{"formula": "ordered Ga0.5Al0.5As0.25Sb0.75", "sg": "R3m", "case": "on the lattice of Ga2Al2PSb3", "xc": "r²SCAN", "remark": "without LO-TO splitting", "highest Γ-point phonon frequency [1/cm]": 368}
{"formula": "zinc-blende GaN", "sg": "F-43m", "case": "-1.2% biaxial strain in the (110) plane", "xc": "r²SCAN", "remark": "without LO-TO splitting", "highest Γ-point phonon frequency [1/cm]": 566, "experiment": "unstrained GaN (F-43m): highest zone-centre phonon = 552 cm⁻¹"}
{"formula": "TiIr intermetallic", "sg": "Cmmm", "xc": "GGA-PBEsol", "remark": "without LO-TO splitting", "highest Γ-point phonon frequency [1/cm]": 306}
{"formula": "PtRh intermetallic", "sg": "P-6m2", "xc": "r²SCAN", "remark": "without LO-TO splitting", "highest Γ-point phonon frequency [1/cm]": 209}
{"formula": "ordered Sc0.5Ga0.5N", "sg": "P2/m", "case": "+2.4% biaxial strain in the (100) plane", "xc": "r²SCAN", "remark": "without LO-TO splitting", "highest Γ-point phonon frequency [1/cm]": 704}
{"formula": "YNiGe2 (yttrium nickel germanide)", "sg": "R-3m", "xc": "HSE12", "remark": "without LO-TO splitting", "highest Γ-point phonon frequency [1/cm]": 253}
{"formula": "LiZn2GaS4 (lithium zinc gallium sulfide)", "sg": "I-42m", "xc": "SevenNet-l3i5 (machine-learned potential)", "remark": "without LO-TO splitting", "highest Γ-point phonon frequency [1/cm]": 386}
{"formula": "OsP4 (osmium phosphide)", "sg": "C222_1", "xc": "r²SCAN", "remark": "without LO-TO splitting", "highest Γ-point phonon frequency [1/cm]": 541}